Computed values

At the r²SCAN+rVV10 level, NaTiCl4 (space group Cmcm) shows a computed electronic band gap of 0.80 eV. At the r²SCAN+U level, FeTiO5P (space group C2/c) shows a maximum magnetic moment on an individual atom of 3.51 μ_B, a μ_0M_s of 0.00 T and an energetic preference for ferromagnetism over the lowest-lying alternative ordering of -1 meV per magnetic atom. According to DFT (PBE), cadmium metagermanate ilmenite (space group R-3) has a volume of 11.8 Å³ per atom. As measured, CdGeO3 (C2/c) has a volume of 13.41 Å³/atom (diffraction). At the r²SCAN+D4 level, boron fluoride oxide (space group P21) shows a crystallographic density D_x of 2.21 g/cm³. At the DFT (r2SCAN) level, Mg5N3Br (space group P-6m2) shows a net magnetization of 0.00 μB/atom. According to r²SCAN+rVV10, CsRbFe2Te4 (space group Cm) has a net magnetization of 0.00 μB/atom. According to DFT (r2SCAN), ErCuGe (space group P63mc) has a volume of 18.2 Å³ per atom. At the hybrid DFT (HSE06) level, CsClO4 (space group R3m) shows a formation energy per atom of -0.61 eV/atom. When CsClO4 (H0_2, Pnma) is measured, the formation enthalpy is -434.4 kJ/mol (298.15 K). At the r²SCAN+rVV10 level, caesium tin chloride (space group R3m) shows a formation energy per atom of -1.70 eV/atom. According to DFT (r2SCAN), Bi4MnS7 (space group C2/m) has a crystallographic density D_x of 6.21 g/cm³, an energy above the lowest-energy combination of other phases of 7 meV/atom and a cohesion energy of 3.29 eV/atom. According to DFT (r2SCAN), columbium carbide (space group P63/mmc) has a formation energy per atom of -0.56 eV/atom. In the lab, NbC (Fm-3m) shows a formation enthalpy of -33.2 kcal/mol (298 K). According to hybrid DFT (HSE06), SbBS3 (space group P213) has a computed smallest valence-to-conduction band separation at the same k-point of 2.91 eV. According to r²SCAN+U, FeCuCl6 (space group P2/m) has a volume of 23.8 Å³ per atom. According to hybrid DFT (HSE06), Ca2CuO3 (space group Immm) has a net magnetization of 0.00 μB/atom. According to DFT (r2SCAN), Fe2BaNaO6 (space group P4/mmm) has a maximum magnetic moment on an individual atom of 2.97 μ_B, a μ_0M_s of 0.81 T, an abs((N_↑ − N_↓)/(N_↑ + N_↓)) at E_F of 42 % and an energetic preference for ferromagnetism over the lowest-lying alternative ordering of 71 meV per magnetic atom. At the DFT (r2SCAN) level, GaRbCs2F6 (space group Fm-3m) shows a volume of 19.2 Å³ per atom. At the r²SCAN+rVV10 level, Pr2Br3Cl3 (space group P-6) (remark: 4f moments left out) shows a net magnetization of 0.00 μB/atom. According to Slack's formula on r²SCAN+rVV10's elastic constants, rhombohedral perovskite cesium triiodogermanate has a lattice thermal conductivity estimated with the Slack equation at 300 K of 1.7 W/(m K). According to DFT (r2SCAN), SnPtRhYSi (space group P4/nmm) has a crystallographic density D_x of 9.49 g/cm³, a cohesion energy of 5.70 eV/atom and a density of states at the Fermi energy of 0.353 per eV per atom. According to DFT (r2SCAN), In4Pt2Lu5 (space group Pbam) has a crystallographic density D_x of 11.36 g/cm³, an energy above the lowest-energy combination of other phases of -68 meV/atom, a cohesion energy of 4.78 eV/atom and a density of states at the Fermi energy of 0.45 per eV per atom. According to hybrid DFT (HSE06), Ca2GeSiN4 (space group Cm) has a net magnetization of 0.00 μB/atom. At the DFT (r2SCAN) level, RhRe3 (space group P63/mmc) shows a volume of 14.4 Å³ per atom. At the r²SCAN+U level, MoVKF6 (space group Ima2) (remark: the magnetic order is undecided) shows a maximum magnetic moment on an individual atom of 2.27 μ_B, a μ_0M_s of 0.22 T and an energetic preference for ferromagnetism over the lowest-lying alternative ordering of -3 meV per magnetic atom. At the DFT (r2SCAN) level, AgAsP2S6 (space group Pc) shows a net magnetization of 0.00 μB/atom.